DFT results

Within MS1, Se replacing As (SeAs) (site 1 of 2) in As2HfMg (space group R3m) (1 out of 32) (remark: doubtful: it includes the strain energy of another functional's geometry) is found to have a substitutional energy of -0.75 eV.
CaCoGe2Pd (space group I-4m2) was studied in DFT-PBEsol (remark: without LO-TO splitting), where its maximum zone-center phonon frequency (no LO-TO splitting) equals 262 cm^-1.
O replacing Cl (OCl) (next to 1 Mn) in Cl4MnRb2 (space group I4/mmm) (1 out of 16) was studied in DFT-PBEsol, where its total spin magnetic moment of the cell equals 1 μB and its maximum spin magnetic moment on a single atom equals 4.311 μB.
Within hybrid DFT (HSE06), a two-dimensional (2D) nanosheet of AsSSbSc2Te5 (remark: doubtful) is found to have an electron affinity (EA) of 4.52 eV.
Nb2Ru3Y (space group P4/mmm) was studied in DFT-PBEsol, where its softest optical mode frequency at q = 0 (negative if unstable) equals 75.18 cm^-1.
Within PBEsol+D3(BJ), a (110)-oriented Al2Mg2Zn3 surface (space group C2/m) (11.1 Å thick film) is found to have a DOS near EF (about ±0.2 eV) of 0.356 states/eV per atom.
Within DFT (LDA), In replacing Bi (InBi) (next to 3 Bi and 3 Se) in BiSeSn (space group P3m1) (1 out of 8) is found to have a calculated E_LUMO − E_HOMO of 0.000 eV.
Cu2NiSi (space group I-4m2) was studied in DFT (r2SCAN), where its mean atomic volume equals 11.1 Å³ per atom.
a (11-20)-oriented CaLa2O6Zr surface (space group R-3) (8.9 Å thick film) was studied in DFT (LDA), where its electron affinity (EA) equals 2.32 eV.
Within AM05, a neutral Ge vacancy (VGe) in Ge2Ta (space group P3112) (27-atom host supercell, Ge-rich regime) (remark: doubtful: it includes the strain energy of another functional's geometry) is found to have an E_form of 1.71 eV.
Au replacing Ir (AuIr) in IrNi3Y2 (space group R-3m) (1 out of 4) was studied in hybrid DFT (HSE06), where its DOS near EF (about ±0.4 eV) equals 0.516 states/eV per atom.
Within DFT (r2SCAN), BiO6PbScSr (space group R3) is found to have a formation energy of -2.26 eV/atom.
Zr replacing Ta (ZrTa) in K3O9ScTa2 (space group P-3m1) (1 out of 6) was studied in DFT-PBEsol, where its DOS near EF (about ±0.4 eV) equals 0.642 states/eV per atom.
Within DFT-PBEsol, Ga2MnPd (space group P4/mmm) is found to have an aggregate compressional wave velocity VP of 5.062 km s⁻¹, an isotropic aggregate VS of 2.566 km s⁻¹ and a ΘD (elastic) of 360.0 K.
Within hybrid DFT (HSE06), a (010)-oriented As3Ba surface (space group P21/c) (7.8 Å thick film) is found to have an electron affinity (EA) of 3.87 eV.
Within DFT (LDA), PtSrZn (space group Pnma) (remark: doubtful: it includes the strain energy of another functional's geometry) is found to have a formation energy of -0.67 eV/atom.
Within vdW-DF3-opt2, CdHgSe5Zn3 (space group Cm) is found to have a calculated band-gap energy of 0.15 eV.
Within SevenNet-0 (machine-learned potential), HgZn3STe3 (space group Amm2) (remark: without LO-TO splitting) is found to have a maximum zone-center phonon frequency (no LO-TO splitting) of 226 cm^-1.
When O3SrTi (I4/mcm) is measured, the band gap is 3.25 eV (perovskite, single crystal, 8 K, time-gated photoluminescence). tetragonal O3SrTi (space group I4/mcm) was studied in vdW-DF, where its calculated largest energy gap near the Fermi level equals 1.952 eV and its calculated E_LUMO − E_HOMO equals 1.952 eV.
Within hybrid DFT (HSE06), a neutral Rh interstitial (Rh_i) in C2LaRh (space group P41) (32-atom host supercell, chemical potentials taken from the elemental phases) (remark: doubtful: it includes the strain energy of another functional's geometry) is found to have an E_form of 1.40 eV.
Within DFT (r2SCAN), a (010)-oriented AsAuTe4 surface (space group C2/m) (4.2 Å thick film) is found to have a mean NN distance of 2.635 angstrom, a film thickness (nucleus to nucleus) of 2.710 angstrom and a minimum atomic pair distance r_min of 2.592 angstrom.
Within hybrid DFT (HSE06), Li replacing Cu (LiCu) (site 3 of 3) in Cu4Ge3SnY2 (space group C222) (1 out of 12) is found to have a substitutional energy of -0.05 eV.
Zn replacing Al (ZnAl) (next to 7 Al, 6 Fe and 1 La) in Al7Fe5La (space group C2) (1 out of 14) was studied in DFT-PBEsol, where its lattice parameter a equals 9.993 angstrom, its unit-cell parameter b equals 8.651 angstrom, its cell length c equals 4.984 angstrom, its average distance from the impurity site to the 14 nearest atoms equals 2.820 angstrom and its ΔV/V (per-atom volumes) equals -0.149 %.
Within DFT-PBEsol, Au substituting for Ru in La5Ru2 (space group P-1) (1 in 8) is found to have a substitutional energy of -0.87 eV.
Within DFT (LDA), BaIr2O8Sr3 (space group Amm2) is found to have a calculated band-gap energy of 0.00 eV.
Ga replacing In (GaIn) in double perovskite Ca2InO6Os (1 out of 4) was studied in r²SCAN+D3(BJ)-ATM (remark: not the ground state), where its total spin magnetic moment of the cell equals 12 μB and its maximum spin magnetic moment on a single atom equals 1.608 μB.
Experiment gives Bi2Te3 (R-3m) an ionisation energy of 5.3 eV (photoemission threshold). Within r²SCAN+rVV10, a two-dimensional (2D) nanosheet of alpha-Bi2Te3 (1L) is found to have a VBM depth below vacuum of 5.63 eV.
HfS4Ti (space group P21) was studied in DFT (r2SCAN), where its mean atomic volume equals 19.0 Å³ per atom.
Within DFT (r2SCAN), the (010) surface of NiSbAs (space group Pmn21) (9.8 Å film) is found to have a DOS near EF (about ±0.2 eV) of 0.275 states/eV per atom.
The (100) surface of BaLaFeO4 (space group I4mm) (7.5 Å film) was studied in hybrid DFT (HSE06), where its calculated band-gap energy equals 2.28 eV.
Within BLYP, a (001)-oriented CaLaSi2 surface (space group Cmcm) (6.6 Å thick film) (remark: doubtful: it includes the strain energy of another functional's geometry) is found to have a γ_surf of 0.67 J m⁻².
CuO (space group P42/mmc) was studied in HISS, where its DOS near EF (about ±0.4 eV) equals 0.403 states/eV per atom.